| Crystal | Space group | System | Functional | Remark | Result | experimental value |
|---|---|---|---|---|---|---|
| Br2 Cs1 K1 | Fm3̄m | - | PET-OMat-S+D3(BJ) (machine-learned potential) | - | mean atomic volume 35.9 A^3/atom | - |
| silver aluminum telluride | Pmn2₁ | - | DFT-r2SCAN | without LO-TO splitting | top zone-centre optical mode 359 1/cm | - |
| 2H-silicon carbide | P6₃mc | +1% axial strain along [112̄0] at fixed cross-section | LDA (VWN) | - | calculated energy band gap 2.17 eV | unstrained SiC (2H, P63mc): band gap = 3.2 eV |
| Ag1 Au3 Ba4 Sb4 | C2 | - | DFT-r2SCAN | - | calculated energy band gap 0.00 eV | - |
| CoGe2 | Pnnm | - | BLYP | doubtful: it includes the strain energy of another functional's geometry | relative energy vs. the I4/mcm polymorph -64.31 meV/atom | - |
| Al1 Ga2 In1 P1 Sb3 | Cm | - | rSCAN | - | calculated energy band gap 0.28 eV | - |
| Ni1 Sn1 Zr4 | I422 | - | MACE-MPA-0 (machine-learned potential) | - | lowest zone-center optical phonon frequency (negative if imaginary) 49.00 1/cm | - |
| Al3 As4 In2 P1 | I4̄m2 | - | PET-MAD-S 1.6 (machine-learned potential) | - | incompressibility 65 GPa | - |
| tetragonal YC2 | I4/mmm | - | N12 | - | mean atomic volume 13.4 A^3/atom | volume = 13.95 Å³/atom (diffraction) |
| M-type lutetium tantalate | - | - | DFT (LDA) | - | mean atomic volume 11.3 A^3/atom | LuTaO4 (P2/c): volume = 11.92 Å³/atom (diffraction) |
| GaAl4P5 | I-4 | -0.5% biaxial strain in the (110) plane | DFT-r2SCAN | - | calculated direct band gap 2.375 eV | - |
| KLi2P | R3m | - | PBEsol+D3(BJ)+SOC | - | calculated energy band gap 0.34 eV | - |
| Al1 N1 Sc2 V1 | P4/mmm | - | DFT-r2SCAN | - | density 3.884 g cm⁻³; average nearest-neighbor distance ⟨dNN⟩ 2.270 Å; a 4.444 Å; c 3.937 Å; average distance from the V site to its 2 nearest neighbors 1.968 Å | - |
| Au2 Rh1 Sc3 | P4/mmm | - | DFT-HSE06 | doubtful: it includes the strain energy of another functional's geometry | formation enthalpy -0.96 eV atom⁻¹ | - |
| Ba2 Cu1 Ni1 O4 | C2/m | under biaxial strain of -3% in the (001) plane, other dimensions fixed | DFT-r2SCAN | - | magnetization M 0.12 μB per atom | - |
| Ba1 N2 Ti1 | P4/nmm | - | DFT-r2SCAN | - | mean atomic volume 16.0 A^3/atom | - |
| Pb2 Se2 Te1 Zn1 | P3̄m1 | in the Pb₂CdSe₂Te lattice | DFT-PBEsol | - | calculated energy band gap 0.00 eV | - |
| C2 Ge2 Sn1 Ta5 | R3m | - | DFT-r2SCAN | - | density 11.07 g cm⁻³; average nearest-neighbor distance ⟨dNN⟩ 2.302 Å; a 3.176 Å; c 61.47 Å; average distance from the Ta site to the atoms in its nearest-neighbour shell 2.332 Å | - |
| Ga1 N4 Sc1 Y2 | Pmmm | - | DFT-r2SCAN | - | mean atomic volume 12.8 A^3/atom | - |
| orthorhombic tungsten diphosphide | - | +2% (100) biaxial strain | DFT-r2SCAN | - | electronic density of states near the Fermi level (within about 0.2 eV) 0.160 states/eV per atom; ΔE vs. the undeformed cell 15.54 meV/atom; ⟨σ∥⟩ (tension positive) 8.165 GPa | - |
| delafossite PdCoO₂ | R3̄m | sheared by +1.2% between the [112̄0] and [11̄00] axes | v2-sregTM | - | electronic density of states near the Fermi level (within about 0.2 eV) 0.142 states/eV per atom | - |
| In1 Mg1 Pt2 | P4/mmm | in the MgNi₂In lattice | rev-vdW-DF2 | - | calculated energy band gap 0.00 eV | - |
| Al2 La2 O2 S1 Se3 | Pmc2₁ | - | HISS | - | incompressibility 82 GPa | - |
| In2 Pd1 Pt1 | Fm3̄m | - | MACE-MPA-0 (machine-learned potential) | - | lowest zone-center optical phonon frequency (negative if imaginary) 66.16 1/cm | - |